SnTaS2Te2, 2D form by DFT (LDA) -> density of electronic states g(E) within roughly 0.2 eV on either side of the Fermi level 0.336 states/eV per atom
Au3In5Sn3Sb [Amm2], +1.5% biaxial strain in the (001) plane by DFT-PBEsol -> first-shell Sb bond distance (max.) 3.157 Å, strain along the (001) plane normal -1.849 %
Pt3Hg [Pm-3m] by DFT (LDA) -> lowest Γ-point phonon frequency excluding acoustic modes (imaginary reported as negative) 106.7 1/cm
ferroelectric orthorhombic zirconium oxide by DFT-HSE06 -> calculated band gap 5.6 eV; vs expt.: ZrO2 (P21/c): band gap = 5.5 eV
ordered AlTe0.5Se0.5 [R3m] by TPSS -> calculated direct gap E_g,dir 1.670 eV
theta-aluminium oxide, +2% uniaxial strain parallel to [001] by DFT-PBEsol -> electron effective mass 0.38 m_e
Bi4PO4Cl [C2/m] by SevenNet-0 (machine-learned potential) -> E_f -1.0 eV atom⁻¹
GeZrO4 [Cmmm], +1% uniaxial strain along [010] by PET-MAD-S 1.6 (machine-learned potential) -> volume per atom 11 Å^3/atom; vs expt.: unstrained GeZrO4 (I41/a): volume = 10.41 Å³/atom (diffraction)
α-molybdenum diboride, same cell size and shape as TaB2 by DFT-PBE -> density of electronic states g(E) within roughly 0.2 eV on either side of the Fermi level 0.539 states/eV per atom, Fermi velocity averaged over the Fermi surface 5.997 10⁵ m/s, unscreened plasma energy averaged over polarisation directions 7.772 eV, ħω_p,ab 7.401 eV, ħω_p,c 8.465 eV, (ρλ)_avg over directions 5.421 10⁻¹⁶ Ω m²
FeCoPtNi [P4mm] by DFT (LDA) -> density of electronic states g(E) within roughly 0.2 eV on either side of the Fermi level 1.038 states/eV per atom, Fermi velocity averaged over the Fermi surface 2.418 10⁵ m/s, electron spin polarization in an energy window around E_F -56.36 %, largest on-site spin moment 2.715 μ_B
LaIr3Ge2 [P6/mmm], +1.5% uniaxial strain parallel to [1-100] by DFT-PBEsol -> a-axis length 5.692 Å, c 3.787 Å, mass density 13.57 g cm⁻³, nearest-neighbor distance averaged over all atoms 2.627 Å, minimum first-shell coordination distance d_min of Ir 2.498 Å, first-shell Ir bond distance (max.) 2.846 Å
Ag2Tl2AsCl [Pmn2_1], -2% uniaxial strain parallel to [001] by DFT-PBE -> density of electronic states g(E) within roughly 0.4 eV on either side of the Fermi level 0.137 states/eV per atom, total energy per atom referenced to zero strain 0.557 meV atom⁻¹, uniaxial stress (+ tensile, − compressive) -0.434 GPa
LaSbTe4 [P-6m2] by DFT (LDA) (remark: doubtful: it includes the strain energy of another functional's geometry) -> E_f -0.4 eV atom⁻¹
Ga3AsSb2 [I-4m2] by PET-MAD-S 1.6 (machine-learned potential) -> lowest Γ-point phonon frequency excluding acoustic modes (imaginary reported as negative) 63.63 1/cm
ordered Si1.25Ge1.75N4 [P1] by HSE06@PBE -> calculated direct gap E_g,dir 4.889 eV
Sn2ZrGeS4Se4 [C2] by DFT-PBEsol -> volume per atom 28 Å^3/atom